Task: estimate the r²SCAN with independent particles and HSE06's gap result for rhombohedral Br2ClRb [R3m, rhombohedral].
Answer: high-frequency dielectric constant ε_∞ in the independent-particle approximation 3.81, variation of the optical absorption onset with polarisation 0.01 eV and abs. coeff. (589 nm) 0.00 per μm

Task: estimate the r²SCAN+rVV10 with independent particles and HSE06's gap result for tetragonal AgAlP4Sn2 [I-4, tetragonal].
Answer: high-frequency dielectric constant ε_∞ in the independent-particle approximation 10.77, variation of the optical absorption onset with polarisation 0.18 eV and abs. coeff. (589 nm) 11.81 per μm

Task: estimate the r²SCAN+rVV10 with independent particles and HSE06's gap result for orthorhombic GaITe [Pmn2_1, orthorhombic].
Answer: high-frequency dielectric constant ε_∞ in the independent-particle approximation 6.65, variation of the optical absorption onset with polarisation 0.36 eV, photovoltaic efficiency limit for an absorber thickness of 500 nm 9.5 % and abs. coeff. (589 nm) 0.00 per μm

Q: What does r²SCAN+rVV10 with independent particles and HSE06's gap give for Cu6W5S10Br6 [Cm]?
A: The high-frequency dielectric constant ε_∞ in the independent-particle approximation is 7.15, the variation of the optical absorption onset with polarisation is 0.06 eV, the photovoltaic efficiency limit for an absorber thickness of 500 nm is 7.6 % and the abs. coeff. (589 nm) is 0.00 per μm.

Task: estimate the r²SCAN with independent particles and HSE06's gap result for triclinic boron sulfide (B2S3) [P1, triclinic].
Answer: high-frequency dielectric constant ε_∞ in the independent-particle approximation 4.45, Abbe number V_d 10.3, variation of the optical absorption onset with polarisation 0.17 eV and abs. coeff. (589 nm) 0.00 per μm

Q: What does an independent-particle absorption spectrum (r²SCAN, shifted to HSE06's gap) give for alpha-molybdenum ditelluride?
A: The high-frequency dielectric constant ε_∞ in the independent-particle approximation is 15.66, the variation of the optical absorption onset with polarisation is 0.11 eV, the abs. coeff. (1310 nm) is 0.00 per μm, the birefringence (λ = 1310 nm) is 0.779, the n(1310 nm) is 4.16 and the calculated absorption onset relative to the band gap is 0.42 eV.
Experiment gives MoTe2 (P63/mmc) an electronic permittivity of 8.4 (2H, along c, from reflectance at 1.6 um, at liquid-nitrogen temperature), a size of the birefringence of 1.54 (roughly, negative, for light of 1,550 nm, by spectroscopic ellipsometry, on exfoliated multilayer flakes) and a refractive index of 3.3 (2H, at 1550 nm, along c, spectroscopic ellipsometry).

Q: What does r²SCAN with independent particles and HSE06's gap give for KNbO2 [P63/mmc] (gap: HSE06, wavelength: 589, thickness: 500)?
A: The high-frequency dielectric constant ε_∞ in the independent-particle approximation is 7.36.

Q: What does r²SCAN with independent particles and HSE06's gap give for Sn2Ta2O7 [I41md]?
A: The high-frequency dielectric constant ε_∞ in the independent-particle approximation is 5.82, the variation of the optical absorption onset with polarisation is 0.01 eV, the photovoltaic efficiency limit for an absorber thickness of 500 nm is 7.4 % and the abs. coeff. (589 nm) is 0.00 per μm.

Q: What does an independent-particle absorption spectrum (r²SCAN+rVV10, shifted to HSE06's gap) give for Na2HgO2 [I4/mmm]?
A: The high-frequency dielectric constant ε_∞ in the independent-particle approximation is 3.84, the long-wavelength birefringence in the independent-particle approximation is 0.399, the n(0) (IPA) is 1.96, the Abbe number V_d is 17.8, the variation of the optical absorption onset with polarisation is 0.20 eV and the calculated absorption onset relative to the band gap is 0.84 eV.

Task: estimate the r²SCAN with independent particles and HSE06's gap result for monoclinic NbO6SbTi [P2_1/c, monoclinic].
Answer: high-frequency dielectric constant ε_∞ in the independent-particle approximation 6.13, Abbe number V_d 10.7, variation of the optical absorption onset with polarisation 0.08 eV, photovoltaic efficiency limit for an absorber thickness of 500 nm 3.5 % and abs. coeff. (589 nm) 0.00 per μm

Task: estimate the r²SCAN+rVV10 with independent particles and HSE06's gap result for monoclinic F8Hg3O2Ta2 [C2/m, monoclinic].
Answer: high-frequency dielectric constant ε_∞ in the independent-particle approximation 3.67, Abbe number V_d 7.9, photovoltaic efficiency limit for an absorber thickness of 500 nm 2.9 % and abs. coeff. (589 nm) 0.00 per μm

Q: What does r²SCAN with independent particles and HSE06's gap give for monoclinic O10P2Sn5 [C2, monoclinic]?
A: The high-frequency dielectric constant ε_∞ in the independent-particle approximation is 4.21, the variation of the optical absorption onset with polarisation is 0.22 eV, the photovoltaic efficiency limit for an absorber thickness of 500 nm is 1.9 % and the abs. coeff. (589 nm) is 0.00 per μm.